Simulation summary

Q: What does PBE give for Ta3Sb [Pm-3n]?
A: The bulk modulus is 187 GPa.

Task: estimate the r²SCAN result for cubic Ga6CuTh2 [Fm-3m, no. 225].
Answer: bulk modulus 96 GPa

Q: What does r²SCAN+rVV10 give for Rb2S [P-62m]?
A: The bulk modulus is 21 GPa.

Task: estimate the r²SCAN+rVV10 result for tetragonal Tb2Ba3O5Cl2 [I4/mmm, no. 139].
Answer: bulk modulus 78 GPa

Task: estimate the r²SCAN+U result for monoclinic MnCuO2 [C2/m, no. 12].
Answer: bulk modulus 129 GPa
As measured, MnCuO2 (C2/m) has a bulk modulus of 116 GPa (monoclinic distorted delafossite, powder, synchrotron XRD in diamond anvil cell).

Task: estimate the PBE result for rhombohedral MoNbZrB6 [R-3m, no. 166].
Answer: bulk modulus 272 GPa

Q: What does r²SCAN+rVV10 give for orthorhombic GaTeCl [Pnnm, no. 58]?
A: The bulk modulus is 22 GPa.

Task: estimate the r²SCAN+rVV10 result for tetragonal VBeRbS4 [I-4, no. 82].
Answer: bulk modulus 22 GPa

Q: What does r²SCAN give for LaCo2PtAl5 [I4mm]?
A: The bulk modulus is 121 GPa.

Task: estimate the r²SCAN result for tetragonal Fe2PrSi2 [I4/mmm, no. 139] (without spin polarization).
Answer: bulk modulus 125 GPa

Q: What does r²SCAN+U give for cubic NbCoSr2O6 [Fm-3m, no. 225]?
A: The bulk modulus is 188 GPa.

Q: What does PBE give for tetragonal CuZrSiP [P4/nmm, no. 129]?
A: The bulk modulus is 140 GPa.

Task: estimate the r²SCAN result for hexagonal SnTi4C2S [P-6m2, no. 187].
Answer: bulk modulus 160 GPa

Q: What does r²SCAN+rVV10 give for rhombohedral TlBe2BO3F2 [R32, no. 155]?
A: The bulk modulus is 62 GPa.

Q: What does r²SCAN give for tetragonal Zr2N [P4_2/mnm, no. 136]?
A: The bulk modulus is 184 GPa.

Task: estimate the PBE result for trigonal Mn3ReH2 [P-3m1, no. 164] (without spin polarization).
Answer: bulk modulus 291 GPa